Calculated properties

triclinic Bi$_3$Sb$_3$Se$_2$Te$_7$ [P1, no. 1], neutral Se$_{i}$, 30-atom cell; LDA; calculated largest E$_g$ near the Fermi energy 0.341 eV; calculated gap between the highest occupied and lowest unoccupied levels 0.341 eV
triclinic Ga$_8$P$_7$As [P1, no. 1]; RS-DDH; calculated largest E$_g$ near the Fermi energy 2.086 eV; calculated gap between the highest occupied and lowest unoccupied levels 2.086 eV
orthorhombic Ga$_2$TaSbO$_8$ [Cmmm, no. 65], neutral V$_{O}$ (next to 1 Ga, 1 Sb and 1 Ta), 24-atom cell; evGW0@PBEsol; calculated largest E$_g$ near the Fermi energy 3.271 eV; calculated gap between the highest occupied and lowest unoccupied levels 3.271 eV
monoclinic In$_7$AlP$_4$As$_4$ [Cm, no. 8], Sb$_{P}$ (site 2 of 4), 1 in 12; HSE06; calculated largest E$_g$ near the Fermi energy 0.901 eV; calculated gap between the highest occupied and lowest unoccupied levels 0.901 eV
orthorhombic Zn$_2$Cl$_3$Br [Pmm2, no. 25], Al$_{Zn}$ (next to 2 Br and 2 Cl), 1 in 8; HSE06+D3(BJ); calculated largest E$_g$ near the Fermi energy 3.914 eV; calculated gap between the highest occupied and lowest unoccupied levels 0.000 eV
Mg2BeCdS4 [R3m], neutral Be vacancy (site 1 of 2), 64-atom cell; DD-r²SCANH; calculated largest E$_g$ near the Fermi energy 1.835 eV; calculated gap between the highest occupied and lowest unoccupied levels 1.685 eV; net μ$_{spin}$ per cell 2 μB; maximum atom-resolved spin moment 0.443 μB
orthorhombic Mg$_2$PN$_3$ [Cmc2$_1$, no. 36], Se$_{P}$, 1 in 6; TM; calculated largest E$_g$ near the Fermi energy 1.292 eV; calculated gap between the highest occupied and lowest unoccupied levels 0.626 eV [measured: undoped Mg2PN3 (Cmc21): band gap 5.0 eV (powder, diffuse reflectance)]
21R-SiC [R3m, no. 160]; mBEEF; calculated largest E$_g$ near the Fermi energy 2.321 eV; calculated gap between the highest occupied and lowest unoccupied levels 2.321 eV [measured: band gap 2.86 eV (21R, exciton energy gap, at 4.2 or 6 K)]
rhombohedral HgMnO$_3$ [R$\bar{3}$, no. 148]; PBEsol; calculated largest E$_g$ near the Fermi energy 0.533 eV; calculated gap between the highest occupied and lowest unoccupied levels 0.533 eV
orthorhombic Sb$_2$Te$_3$ [Fdd2, no. 43]; HSE06; calculated largest E$_g$ near the Fermi energy 0.469 eV; calculated gap between the highest occupied and lowest unoccupied levels 0.469 eV [measured: Sb2Te3 (phase not stated): band gap 0.3 eV (approximate value, p-type)]
pyrochlore Gd$_2$Sn$_2$O$_7$; RS-DDH; calculated largest E$_g$ near the Fermi energy 4.934 eV; calculated gap between the highest occupied and lowest unoccupied levels 4.934 eV; maximum atom-resolved spin moment 6.927 μB [measured: band gap 4.9 eV (experimental value quoted from Pei et al.), ordered moment 6 μB (pyrochlore, for Gd, 0.1 K, powder neutron diffraction)]
orthorhombic Rb$_2$AuBi [Cmcm, no. 63], Pt$_{Au}$, 1 in 8; PBE0 (remark: doubtful); calculated largest E$_g$ near the Fermi energy 1.181 eV
rhombohedral Na$_2$YInI$_6$ [R3, no. 146], neutral In$_{Na}$ (site 1 of 2), 30-atom cell; HSE03; calculated largest E$_g$ near the Fermi energy 2.711 eV; calculated gap between the highest occupied and lowest unoccupied levels 2.711 eV
cubic Cs$_4$Cl$_3$Br [Pm$\bar{3}$m, no. 221], Se$_{Br}$, 1 in 4; RS-DDH (remark: doubtful); calculated largest E$_g$ near the Fermi energy 3.626 eV; calculated gap between the highest occupied and lowest unoccupied levels 3.626 eV
monoclinic CdHg$_3$ZnS$_5$ [Cm, no. 8], neutral V$_{S}$ (site 3 of 5), 30-atom cell; OFR2; calculated largest E$_g$ near the Fermi energy 0.647 eV; calculated gap between the highest occupied and lowest unoccupied levels 0.647 eV
trigonal MgZn$_2$S$_2$Se [P3m1, no. 156]; PBEsol; calculated largest E$_g$ near the Fermi energy 1.718 eV; calculated gap between the highest occupied and lowest unoccupied levels 1.718 eV